Calculated properties

1. VNb2TaO8 [Cmmm]: DFT (PBE) cell volume per atom 12 Å³ per atom
2. lithium hafnium vanadium oxide Li$_2$HfVO$_4$ [#123]: DFT-LDA magnetization M 0.2 μB per atom
3. BaBrI [#216], 4 GPa: DFT (PBEsol) calculated band gap 3.9 eV [observed: BaBrI (Pnma) at ambient pressure: optical gap = 5.35 eV (exciton peak in VUV luminescence excitation spectrum)]
4. AlAsIn$_3$N$_3$ [#156]: SevenNet-l3i5 (machine-learned potential) (remark: doubtful: it relaxed to a cell whose proportions differ from the given one's by over 8%) E$_f$ -0.1 eV/atom
5. silver copper chromium selenide AgCuCr$_2$Se$_4$ [#8], +3% (001) biaxial strain: DFT-LDA cell volume per atom 19 Å³ per atom
6. Se (selenium) [#12], 1 GPa: r2SCAN meta-GGA calculated band gap 0.0 eV [observed: Se (trigonal) at ambient pressure: band gap = 1.8 eV (300 K, direct)]
7. WMoO6 [P4cc], -0.5% biaxial strain in the (100) plane: r2SCAN meta-GGA strain energy 0.351 meV per atom, average in-plane stress (tensile positive) -0.846 GPa
8. tin zirconium titanium oxide Sn$_2$ZrTiO$_6$ [#99]: r2SCAN meta-GGA (remark: doubtful) CBM effective mass 1.06 m_0